Calculated properties

CoNi3Si8 [Pm-3m, no. 221], biaxial ε_∥ = +1.6%, (110) plane | PBEsol | cell volume per atom 13.1 Å³/atom
SnGeSeTe [P4/mmm] | PET-OMAD-S (machine-learned potential) | cell volume per atom 26.5 Å³/atom
YGa4N5 [Immm, no. 71] | PBE | cell volume per atom 10.9 Å³/atom
TiRuNiAl [P4mm, no. 99] | PBEsol | cell volume per atom 13.1 Å³/atom
BiSbSTe2 [Cm, no. 8] | PBEsol | cell volume per atom 29.9 Å³/atom
Pb2ZnS2Se [P3m1, no. 156] | PBE | cell volume per atom 25.5 Å³/atom
AuIn [Pm-3m, no. 221] | MACE-MPA-0 (machine-learned potential) | cell volume per atom 21.2 Å³/atom
InB4Sb5 [R3m, no. 160] | LDA | cell volume per atom 20.4 Å³/atom
ordered Hg0.5Zn0.5Se [P3m1, no. 156] | Stillinger-Weber (force field) | cell volume per atom 25.3 Å³/atom
SnGe7 [Pmm2] | PBE | cell volume per atom 25.7 Å³/atom
Al2BN3 [P63mc, no. 186], external pressure of 4 GPa | PBEsol | cell volume per atom 8.8 Å³/atom
MgZnO2 [P3m1], -1% uniaxial strain along [0001] | PBE | cell volume per atom 12.2 Å³/atom
PbPdS2 [Imma], at 2 GPa | PET-MAD-S 1.6 (machine-learned potential) | cell volume per atom 21.3 Å³/atom
rock salt CsH [Fm-3m, no. 225] | PET-MAD-S 1.6 (machine-learned potential) | cell volume per atom 32.4 Å³/atom [lab value: volume = 32.40 Å³/atom (diffraction)]
PbSi4C5 [I-4, no. 82] | LDA | cell volume per atom 11.2 Å³/atom
ordered CdS0.5Se0.5 [Cm, no. 8], ordered Cm structure with 44% unlike-atom pairs | Stillinger-Weber (force field) | cell volume per atom 26.2 Å³/atom
InGaAs2 [Cm], +2.4% uniaxial strain along [010] | PBEsol | cell volume per atom 25.6 Å³/atom
monoclinic ZrO2 [P21/c, no. 14] | PET-OMat-S (machine-learned potential) | cell volume per atom 12.0 Å³/atom [lab value: volume = 11.88 Å³/atom (diffraction)]
YAlO3 [Imma], at 2 GPa | PBEsol | cell volume per atom 10.0 Å³/atom [lab value: YAlO3 (P63/mmc) at ambient pressure: volume = 12.34 Å³/atom (diffraction)]
TaNbCN [P-6, no. 174], +1% axial strain in the [0001] direction | PET-OMat-S (machine-learned potential) | cell volume per atom 12.0 Å³/atom
ordered AlAs0.5Sb0.5 [P-4m2, no. 115], -1% axial strain in the [100] direction | PBEsol | cell volume per atom 25.8 Å³/atom
Ge3C [R3m, no. 160], external pressure of 8 GPa | GFN1-xTB (tight binding) | cell volume per atom 17.3 Å³/atom
Cs2SnPbCl3Br3 [Pm, no. 6], external pressure of 3 GPa | PBE | cell volume per atom 34.0 Å³/atom
ordered Hf0.5Zr0.5N [Pmmn, no. 59], biaxial ε_∥ = -2%, (001) plane | PBE | cell volume per atom 11.6 Å³/atom
Mn2FeCo [P4/mmm, no. 123], -1% axial strain in the [001] direction | MEAM (force field) | cell volume per atom 11.6 Å³/atom
tetrataenite (NiFe), initial space group Cmmm | LDA | cell volume per atom 10.3 Å³/atom [lab value: volume = 11.49 Å³/atom (diffraction)]
Fe2PtPd3Ni2 [Amm2], +1.2% uniaxial strain along [010] | PBEsol | cell volume per atom 13.0 Å³/atom
zinc blende InP [F-43m, no. 216] | r2SCAN | cell volume per atom 25.8 Å³/atom [lab value: volume = 25.41 Å³/atom (diffraction)]
ordered In0.5Ga0.5Se [R3m, no. 160] | PBEsol+D3(BJ) | cell volume per atom 25.1 Å³/atom
CdZnF4 [Cmmm], -1% uniaxial strain along [100] | PBEsol | cell volume per atom 13.4 Å³/atom
HfO2 [P42/nmc, no. 137] | PBEsol | cell volume per atom 10.9 Å³/atom [lab value: HfO2 (P21/c): volume = 11.53 Å³/atom (diffraction)]
Bi2Se [I41/amd, no. 141], +0.5% axial strain in the [001] direction | PET-MAD-S 1.6 (machine-learned potential) | cell volume per atom 32.2 Å³/atom